tetragonal AgReO$_4$ (silver(I) perrhenate) [No. 88] / GGA-PBEsol / volume: 13.5 Å³ per atom; vs observed: volume = 14.18 Å³/atom (297 K, diffraction)
TiSi2O6 [C222], C222 order with 33% unlike pairs / SevenNet-l3i5 (machine-learned potential) / volume: 15.8 Å³ per atom
GaAl5P2Sb4 [Cm], +3% uniaxial strain along [010] / PET-OMat-S (machine-learned potential) / volume: 27.2 Å³ per atom
rhombohedral SiC$_3$ [No. 160] / GGA-PBEsol / volume: 8.1 Å³ per atom
hexagonal Mg$_2$InGaO$_5$ [No. 194] / GGA-PBE / volume: 12.1 Å³ per atom
monoclinic Sb$_2$Se$_5$ (antimony(V) selenide) [No. 14] / GGA-PBEsol / volume: 28.7 Å³ per atom
trigonal ordered In$_{0.25}$Ga$_{0.75}$Se$_{0.75}$S$_{0.25}$ [No. 156], +1.5% biaxial strain in the (0001) plane / PBE+D3(BJ) / volume: 25.3 Å³ per atom
orthorhombic Ti$_2$Nb$_2$CoRu$_3$ [No. 69], -0.75% biaxial strain in the (100) plane / GGA-PBEsol (remark: doubtful) / volume: 14.4 Å³ per atom
Bi4AsO4I [C2/m], +2.25% uniaxial strain along [100] / SevenNet-l3i5 (machine-learned potential) / volume: 21.3 Å³ per atom
kesterite copper nickel tin selenide, +1.5% biaxial strain in the (110) plane / GGA-PBEsol / volume: 21.7 Å³ per atom
tetragonal HfCoNiSi$_2$ [No. 119], -2.4% biaxial strain in the (001) plane / PET-OMat-S (machine-learned potential) / volume: 13.1 Å³ per atom
ZrSiO4 [P-4m2] / MACE-MPA-0 (machine-learned potential) / volume: 10.6 Å³ per atom; vs observed: ZrSiO4 (I41/amd): volume = 10.99 Å³/atom (diffraction)
orthorhombic CaMgCuO$_3$ [No. 44] / GGA-PBEsol / volume: 11.1 Å³ per atom
wurtzite AlAs [P63mc] / PET-OMat-S (machine-learned potential) / volume: 23.6 Å³ per atom; vs observed: AlAs (F-43m): volume = 22.67 Å³/atom (diffraction)
cubic Eu$_3$Pd$_{20}$Si$_6$ [No. 225] / PBE+U / volume: 16.6 Å³ per atom
HfNbTi2Si4 [Pmmm], at 7.5 GPa / PET-OMAD-S (machine-learned potential) / volume: 14.5 Å³ per atom